Simulation summary

At the PBEsol+DMFT level, tetragonal vanadium tungsten oxide VWO5 [P4/n] shows a largest persistent d-electron local moment in the paramagnet of 0.981 Bohr magnetons and a largest instantaneous d-electron local moment of 1.606 Bohr magnetons.
According to HSE06, orthorhombic AlB2N3 [Imm2] has a calculated band gap of 4.49 eV.
According to r2SCAN, cubic scandium aluminum nitride Sc3AlN [Pm-3m] has an a-axis lattice constant of 4.412 Å, a density ρ of 3.400 g cm⁻³ and an avg. NN distance rNN of 2.389 Å. As measured, it has a = 4.4 Å (cubic).
At the r2SCAN level, orthorhombic ordered AlAs0.75Sb0.25 [Pmm2] (6 GPa) (remark: without LO-TO splitting) shows a maximum zone-center phonon frequency (no LO-TO splitting) of 408 cm-1.
According to HSE06, cubic Y-Ga compound Y3Ga [Pm-3m] (remark: doubtful: it includes the strain energy of another functional's geometry) has an E_form of -0.23 eV/atom.
According to LAK, L12 Mn3Ge (+1.2% [001] uniaxial strain) has a net magnetization of 2.94 μ_B/atom. In the lab, unstrained Mn3Ge (D0_22, I4/mmm) shows a saturation moment per atom of 0.23 μB (298 K, composition Mn3.4Ge).
At the HSE06 level, trigonal CdSnTeO6 [P312] (at the lattice parameters of CdGeTeO6) shows a calculated smallest valence-to-conduction band gap at the same k-point of 4.375 eV.
At the PET-OMAD-S (machine-learned potential) level, tetragonal niobium vanadium copper germanide NbVCu2Ge4 [P4mm] (remark: without LO-TO splitting) shows a maximum zone-center phonon frequency (no LO-TO splitting) of 271 cm-1.
According to rMS-RPBEl, orthorhombic HfSi (hafnium monosilicide) [Cmcm] has a mean atomic volume of 16.9 Å³/atom. In the lab, HfSi (Pnma) shows a volume of 16.97 Å³/atom (diffraction).
At the HSE03 level, trigonal Ca-Ni-Pd-Zn compound CaNi2PdZn2 [P-3m1] shows a stiffness matrix element C33 of 86.17 GPa, a stiffness matrix element C44 of 23.39 GPa, a Poisson's ratio (Voigt–Reuss–Hill average) of 0.313, a polycrystalline longitudinal elastic wave velocity vl of 4.282 km/s, an aggregate shear-wave velocity VS of 2.234 km/s and a Debye temperature derived from elastic moduli of 293.7 K.
At the r2SCAN level, TaNb2CN2 [Amm2] shows an a-axis lattice constant of 2.862 Å, a b of 8.940 Å, a c of 5.171 Å, a density ρ of 10.21 g cm⁻³ and an avg. NN distance rNN of 2.229 Å.
At the AK13 level, tetragonal Cu2MgSiS4 [I-42m] shows a mh* (harmonic average over directions) of 1.092 m_0.